Simulation summary

Ga2Al2AsP3 in Pm was studied in DFT-LDA, where its mixing enthalpy with respect to Pmc21 GaAlAs2 and Pmc21 GaAlP2 equals 3.662 meV per atom. the Sc3AlN4(11-20) surface in R-3m (d_slab = 7.8 Å) was studied in PW91 (remark: doubtful: it includes the strain energy of another functional's geometry), where its surface energy per unit area equals 2.79 J/m^2. When NiS (P63/mmc) is measured, the formation enthalpy is -92.8 kJ/mol (NiAs type, 298 K). Within DFT (PBE), NiAs-type NiS is found to have a formation energy per atom of -0.28 eV per atom. GeSiO4 in C2 was studied in DFT (PBE), where its volume per atom equals 15.8 Å³ per atom. In the lab, Ta2O5 (Pmmm) shows a volume of 12.73 Å³/atom (diffraction). Ta2O5 in Pmmn was studied in SevenNet-l3i5 (machine-learned potential), where its volume per atom equals 14.2 Å³ per atom. Within CHGNet 0.3.0 (machine-learned potential), the NiAs-type CrTe(10-10) surface (d_slab = 7.1 Å) is found to have a surface energy per unit area of 0.17 J/m^2. Within rVV10, the Mg2CdO3(010) surface in Immm (d_slab = 6.7 Å) (remark: doubtful: it includes the strain energy of another functional's geometry) is found to have a surface energy per unit area of 0.82 J/m^2. Within PBE0@PBE, the scheelite-type KO4I(001) surface (d_slab = 13.0 Å) is found to have a calculated band-gap energy of 5.30 eV.